Simulation summary

Compound, Symmetry, System, lab value, Method, Remark, Result
Sn3PbSi2, Imm2, -, -, optB88-vdW, -, theoretical electronic band gap 0.0 eV
SrCO3, R3m, "+2% uniaxial strain along [1-100], other dimensions held", -, MACE-MPA-0 (machine-learned potential), -, lowest optical phonon frequency at Γ (imaginary shown as negative) 29.75 cm⁻¹
γ-H4NBr, P4/nmm, -, -, HSE06+D3, -, theoretical lowest direct band-gap energy E_dir 5.667 eV
CsAgSnCl6, P312, sheared by +4.5% between the [11-20] and [1-100] axes, -, DFT-LDA, -, elastic strain energy 0.674 meV per atom; shearing stress 0.156 GPa
CoHgC4N4Se3S, P1, -, -, GW (G0W0 from HSE06), -, theoretical electronic band gap 4.2 eV
CuAlCOCl4, P-1, uniaxially strained by -1% along [100], "CuAlCOCl4 (P-1): a = 6.875, b = 7.009, c = 8.736 Å (single crystal, 298 K, single-crystal X-ray diffraction, on the paper's own axes)", r2SCAN+D3(BJ), -, unit-cell parameter a 6.624 Å; unit-cell parameter b 6.916 Å; lattice constant c 8.502 Å; crystal density 2.369 g/cc; nearest-neighbor distance averaged over all atoms 1.847 Å; shortest bond length from Cu to its first coordination sphere 1.800 Å
Ga4BAs5, R3m, uniaxially strained by -1% along [11-20], -, MACE-MPA-0 (machine-learned potential), -, cell volume per atom 22 Å^3/atom
Ti4TaNbMo6, Cm, -, -, r2SCAN+rVV10, doubtful: it includes the strain energy of another functional's geometry, enthalpy of formation -0.1 eV atom⁻¹
Ca2Rh3As, R-3m, -1% biaxial strain parallel to (0001), -, HSE06 hybrid DFT, -, cell volume per atom 17 Å^3/atom
ZrTaVSi6, P2, -, -, HISS+SOC, -, density of states within about 0.2 eV of the Fermi energy 0.192 states/eV per atom
ordered Ru2NiAl0.5In2.5, I4/mmm, -, -, DFT (PBEsol), -, cell volume per atom 15 Å^3/atom
Rb2NbSeCl5, I4mm, under an applied pressure of 4 GPa, -, r2SCAN+D3(BJ), -, lowest optical phonon frequency at Γ (imaginary shown as negative) 46.74 cm⁻¹; average ε∞ 4.178; zero-frequency electronic refractive index (directional average) 2.044
FeIr2Cd3, P4/mmm, -, -, PBEsol+DMFT, not the ground state, max. long-lived d moment (PM state) 2.674 μB; max. instantaneous d moment 2.782 μB
Nb8Ni3Ru, C2/m, -1% biaxial strain parallel to (001), -, DFT (PBEsol), without LO-TO splitting, highest phonon wavenumber at q = 0 (without LO–TO splitting) 262 cm⁻¹
Mg2HgP2, P3m1, -, -, WC, -, theoretical electronic band gap 0.3 eV
CaCu4Sb2, R-3m, -, -, MACE-MPA-0 (machine-learned potential), -, cell volume per atom 19 Å^3/atom
Ca2MnO3, P-3m1, -, -, rigid-ion Morse (force field), without LO-TO splitting, highest phonon wavenumber at q = 0 (without LO–TO splitting) 596 cm⁻¹
Ba2SnGeO6, P21, -, -, MACE-MPA-0 (machine-learned potential), -, "Voigt–Reuss–Hill shear modulus 23.62 GPa; E_VRH 61.83 GPa; maximum zone-centre vibrational frequency of the computational cell 725.3 cm⁻¹; E_mix (ref. BaGeO3 and BaSnO3, both P212121) 13.60 meV per atom; Poisson's ratio (Voigt–Reuss–Hill average) 0.309; polycrystalline longitudinal elastic wave velocity vl 4.112 km s⁻¹"
Zr2TaRu6In3, Cmmm, -, -, DFT (PBEsol), -, "density of states within about 0.4 eV of the Fermi energy 0.544 states/eV per atom; Voigt–Reuss–Hill shear modulus 92.05 GPa; E_VRH 239.9 GPa; maximum zone-centre vibrational frequency of the computational cell 236.3 cm⁻¹; E_mix (ref. TaRu2In and ZrRu2In, both P4/mmm) -13.71 meV per atom; Poisson's ratio (Voigt–Reuss–Hill average) 0.303"
CdZn2Te3, P3m1, -, -, DFT (PBEsol), -, "lowest optical phonon frequency at Γ (imaginary shown as negative) 21.71 cm⁻¹; mean phonon thermal conductivity κph at a temperature of 300 K 4.726 W m⁻¹ K⁻¹; phonon thermal conductivity perpendicular to the c-axis at 300 K 5.181 W m⁻¹ K⁻¹; isotopically pure lattice thermal conductivity κ_pure at 300 K, averaged over x, y and z 4.840 W m⁻¹ K⁻¹"
SiP, R3m, on the lattice of GeP, unstrained SiP (Cmc21): band gap 1.71 eV, r2SCAN+rVV10, -, theoretical lowest direct band-gap energy E_dir 1.931 eV
InAl7N5AsP2, Pm, -, -, DFT (PBEsol), -, cell volume per atom 14 Å^3/atom
NaHClBr, Cm, -, -, HSE06 hybrid DFT, -, theoretical lowest direct band-gap energy E_dir 5.759 eV
CaLaAuIn, F-43m, -, -, SOGGA, -, cell volume per atom 26 Å^3/atom
In2Al5P7, R3m, -, -, r2SCAN meta-GGA, -, average electron effective mass 0.35 m0
La3Sn, Pm-3m, -, -, DFT-LDA, doubtful, ⟨vF⟩ 3.501 10⁵ m/s
Cs2PbF6, P-3m1, under an applied pressure of 4.5 GPa, -, DFT (PBEsol), without LO-TO splitting, highest phonon wavenumber at q = 0 (without LO–TO splitting) 507 cm⁻¹
CrFe2Pd2, I4/mmm, under an applied pressure of 1.5 GPa, -, r2SCAN meta-GGA, doubtful, lowest optical phonon frequency at Γ (imaginary shown as negative) 95.77 cm⁻¹
Au2AlBSe4, I-4, -, -, DFT (PBEsol), without LO-TO splitting, highest phonon wavenumber at q = 0 (without LO–TO splitting) 529 cm⁻¹
Mg2Y3Al, P-3m1, -, -, PET-OMAD-S (machine-learned potential), -, cell volume per atom 25 Å^3/atom
ordered Cs3AuI0.5Br1.5, C2, -, -, PET-OMat-S (machine-learned potential), -, bulk elastic modulus 9 GPa
Sc2H2IBr3, P3m1, -, -, optB88-vdW, -, cell volume per atom 21 Å^3/atom